At the r²SCAN+rVV10 level, Sn5Sb2Te8 in I4/mmm, #139 shows a magnetic moment of 0.0 μB per atom.
At the r²SCAN+U level, the rubidium manganese fluoride Rb4Mn3F12 in Cmmm, #65 shows a calculated least direct gap of 1.47 eV.
At the r²SCAN+rVV10 level, the gadolinium zinc iodide GdZnI5 in Cc, #9 shows a density of 5.11 g/cm³, an energy above competing phases of 27 meV/atom and a cohesive energy of 3.06 eV/atom.
According to r²SCAN+U, Mn2Fe3VO8 in C2/m has a formation energy of -1.9 eV per atom.
At the GGA-PBE level, the rhodium iridium silicide RhIrSi in Pnma, #62 shows a volume of 14 Å³ per atom.
At the GGA-PBE level, YPt3 intermetallic in P6_3/mmc, #194 shows a formation energy of -0.9 eV per atom. Experimentally, YPt3 (Pm-3m) has a formation enthalpy of -347.6 kJ/mol (direct synthesis calorimetry).
At the HSE level, the potassium manganese hydride KMnH3 in P6_3/mmc, #194 shows a calculated least direct gap of 2.41 eV and a density of 2.09 g/cm³.
According to r²SCAN+U, CoOF (cobalt oxyfluoride) in Pnma, #62 has a volume of 11 Å³ per atom.
At the r²SCAN level, BaSi2S5 in I-42d, #122 shows a magnetic moment of 0.0 μB per atom.
At the GGA-PBE level, BaGd3O4N in Cmc2_1, #36 shows a formation energy of -2.8 eV per atom.
At the r²SCAN+rVV10 level, InOCl in Pmmn shows a density of 4.75 g/cm³, an energy above competing phases of -5 meV/atom and a cohesive energy of 3.98 eV/atom. Experimentally, it has a density of 4.64 g/cm³.
According to r²SCAN, CaNi2Bi2 intermetallic in P4/nmm, #129 has a density of 8.78 g/cm³, an energy above competing phases of 130 meV/atom, a cohesive energy of 3.44 eV/atom and a states at Fermi level of 0.54 per eV per atom.
At the a study of an altermagnet's splitting in HSE06 (with r²SCAN+U's k-mesh correction) level, Co2FeSb3O12 in P2_12_12, #18 (remark: from a coarse k-mesh) shows a mean altermagnetic splitting in HSE06 of 0.022 eV.
At the HSE level, LaSbTe in Pnma shows a calculated least direct gap of 0.82 eV.
At the r²SCAN+U level, the barium chromium osmium oxide Ba2CrOsO6 in P-6m2, #187 shows a largest atomic moment of 2.27 μB, a magnetisation of 0.00 T and a lead of parallel spins over the best other order of -157 meV per magnetic atom.
At the GGA-PBE level, YCoAl2 in Cmcm shows a formation energy of -0.5 eV per atom.
According to r²SCAN, NbO2F (niobium dioxyfluoride) in P6/mmm, #191 has a formation energy of -2.9 eV per atom.
At the r²SCAN+rVV10 level, the cobalt iron chloride CoFeCl6 in P2/m, #10 shows a formation energy of -1.0 eV per atom.
At the r²SCAN level, Cs3RbPb4 intermetallic in Cc, #9 shows a formation energy of -0.4 eV per atom.
At the r²SCAN+rVV10 level, Suzuki-type Na6FeCl8 shows a volume of 22 Å³ per atom.
At the r²SCAN level, the sodium copper oxide Na5Cu4O9 in P-1, #2 shows a calculated band gap of 0.3 eV.
According to Slack's formula on r²SCAN's elastic constants, KLi(NO3)2 in R-3, #148 has a lattice thermal conductivity at 300 K by Slack's formula of 0.9 W/(m K).
At the r²SCAN+rVV10 level, BaThO3 (barium thorate) in Imma, #74 shows a formation energy of -3.7 eV per atom.
At the r²SCAN+U level, LiCrO2 (lithium chromium oxide) in P6_3mc, #186 shows a largest atomic moment of 2.41 μB, a magnetisation of 0.00 T and a lead of parallel spins over the best other order of -50 meV per magnetic atom. In experiments on LiCrO2 (R-3m), the ordered moment is 2.68 μB (for Cr, neutron diffraction).